When PdPt3Ge2Si2 (space group Pm, no. 6) (ε_biax = +3% in the (001) plane) is calculated with PBEsol, the near-Fermi-level density of states (DOS, window half-width ≈ 0.2 eV) is 0.242 states/eV per atom, the energy difference ΔE with respect to the unstrained lattice is 17.82 meV atom⁻¹ and the half-trace of the in-plane stress tensor (compression negative) is 6.246 GPa.

When NiTiSi (space group F-43m, no. 216) is calculated with HSEsol, the theoretical minimum direct band gap is 1.764 eV.

When Ta2LiCsO6 (space group Fm-3m, no. 225) is calculated with MACE-MPA-0+D3(BJ) (machine-learned potential), the formation energy per atom is -2.65 eV per atom.

We ran HSE06 on HfLi2O3 (space group C2/c, no. 15) and found that its theoretical minimum direct band gap is 6.103 eV.

When Mg2Li2CS (space group P4mm, no. 99) is calculated with WC, the conduction-band effective mass is 0.19 mₑ.

We ran PBEsol on Hg4Se3S (space group P-43m) and found that its lattice parameter along the a axis is 6.081 Å, its density ρ is 7.911 g cm⁻³, its nearest-neighbor distance averaged over all atoms is 2.600 Å, its min. S–1NN distance is 2.567 Å and its longest S bond length in the first coordination shell is 2.567 Å.

When HgSeWO6 (space group P-42_1m, no. 113) is calculated with r2SCAN+rVV10 (remark: doubtful: it includes the strain energy of another functional's geometry), the formation energy per atom is -1.32 eV per atom.

We ran PBEsol on NiAs-type FeO and found that its magnetic moment per atom is 0.00 μ_B/atom.

When ordered GeS0.5Se0.5 (space group R-3m, no. 166) is calculated with PET-OMAD-S (machine-learned potential), the wavenumber of the lowest-lying optical phonon at the Brillouin zone centre (negative if imaginary) is -85.71 cm⁻¹.

We ran MACE-MPA-0 (machine-learned potential) on tetrataenite (FeNi) (+3% [001] uniaxial strain) (remark: without LO-TO splitting) and found that its highest Γ-point phonon frequency is 245 cm⁻¹.

We ran SevenNet-0 (machine-learned potential) on Co2W2CS (space group Pmn2_1, no. 31) and found that its atomic volume is 11.7 Å³ per atom.

When TaN (space group P63/mmc) (on the lattice of ZrN) is calculated with r2SCAN (remark: doubtful), the ⟨v_F⟩ is 4.860 10⁵ m/s.

When MgPbGe2N4 (space group Cm) (at 10 GPa) is calculated with MACE-MPA-0 (machine-learned potential), the atomic volume is 12.9 Å³ per atom.

We ran PET-MAD-S 1.6 (machine-learned potential) on AlGaHgO4 (space group R3m, no. 160) and found that its atomic volume is 11.4 Å³ per atom.

We ran PBE+D3(BJ) on TiWSe3Te (space group P3m1, no. 156) and found that its near-Fermi-level density of states (DOS, window half-width ≈ 0.2 eV) is 0.333 states/eV per atom.

When a sheet of Mo2S3Te is calculated with HSE06@PBE, the EA is 3.60 eV.

When Cd3MgS2Se2 (space group P3m1, no. 156) is calculated with PBEsol (remark: doubtful), the mean high-frequency relative permittivity is 6.202 and the n_avg (long-wavelength limit, mean over directions) is 2.490.

In the lab, CdS (F-43m) shows a band gap of 2.4 eV (sphalerite). When zinc-blende CdS (space group F-43m) is calculated with PBEsol, the theoretical band-gap energy is 0.97 eV.

We ran LDA on CuMn3As2 (space group P4mm, no. 99) and found that its magnetic moment per atom is 1.17 μ_B/atom.

We ran PBE on ordered InP0.5As0.5 (space group R3m, no. 160) (ε_biax = +1.2% in the (11-20) plane) and found that its lattice parameter along the a axis is 4.324 Å, its c-axis length is 21.30 Å, its density ρ is 4.893 g cm⁻³, its nearest-neighbor distance averaged over all atoms is 2.621 Å, its min. In–1NN distance is 2.604 Å and its longest In bond length in the first coordination shell is 2.698 Å.

We ran SevenNet-0 (machine-learned potential) on Al3BiO6 (space group R3, no. 146) (remark: without LO-TO splitting) and found that its highest Γ-point phonon frequency is 730 cm⁻¹.

When GaNaSeTe (space group P6_3mc, no. 186) (fixed InGaSeTe cell) is calculated with r2SCAN+D3(BJ), the near-Fermi-level density of states (DOS, window half-width ≈ 0.2 eV) is 0.967 states/eV per atom.

When SiO2 (P41212) is measured, the density is 2.26 g/cm³ (cristobalite, X-ray density, phase in fly ash sintered at 1200 C, X-ray diffraction) and a = 4.971, c = 6.918 Å (tetragonal). We ran PBEsol on alpha-cristobalite SiO2 (space group P4_12_12, no. 92) and found that its density ρ is 2.224 g cm⁻³, its nearest-neighbor distance averaged over all atoms is 1.620 Å, its lattice parameter along the a axis is 5.049 Å, its c-axis length is 7.040 Å and its shortest interatomic distance involving Si is 1.620 Å.

In experiments on LiPO3 (P21/c), the volume is 11.91 Å³/atom (diffraction). We ran SevenNet-l3i5+D3(BJ) (machine-learned potential) on LiPO3 (space group R3m, no. 160) and found that its atomic volume is 14.2 Å³ per atom.

When In4SbAs2P (space group P-42m, no. 111) is calculated with GFN1-xTB (tight binding), the atomic volume is 29.2 Å³ per atom.

When Sn3BrI5 (space group P3m1, no. 156) is calculated with rVV10, the wavenumber of the lowest-lying optical phonon at the Brillouin zone centre (negative if imaginary) is 15.69 cm⁻¹.

Experimentally, In2Pt (Fm-3m) has a density of 10.94 g/cm³ (damiaoite, given as specific gravity) and a = 6.366 Å (cubic). When CaF2-type In2Pt is calculated with PBE, the density ρ is 10.38 g cm⁻³, the nearest-neighbor distance averaged over all atoms is 2.805 Å, the lattice parameter along the a axis is 6.477 Å and the mean In-site bond distance (CN = 4) is 2.805 Å.

When Al3GaIn2P2N4 (space group P1, no. 1) (ε_biax = +3.6% in the (001) plane) is calculated with PBE, the hole effective mass m_h* harmonically averaged over directions is 0.320 mₑ, the energy difference ΔE with respect to the unstrained lattice is 27.09 meV atom⁻¹ and the half-trace of the in-plane stress tensor (compression negative) is 7.799 GPa.

We ran PBEsol on NiFe3P4 (space group Pm, no. 6) (+3% [100] uniaxial strain) and found that its theoretical band-gap energy is 0.00 eV.

We ran PBEsol on SnCuAg2 (space group Pm, no. 6) and found that its atomic volume is 16.8 Å³ per atom.

We ran PBE on AuBS2 (space group I-42d) and found that its hole effective mass m_h* harmonically averaged over directions is 0.623 mₑ.

In experiments on Si3N4 (P63/m), the highest zone-centre phonon is 1047 cm⁻¹ (Raman). We ran SevenNet-0 (machine-learned potential) on willemite-II Si3N4 (space group I-43d, no. 220) (remark: without LO-TO splitting) and found that its highest Γ-point phonon frequency is 916 cm⁻¹.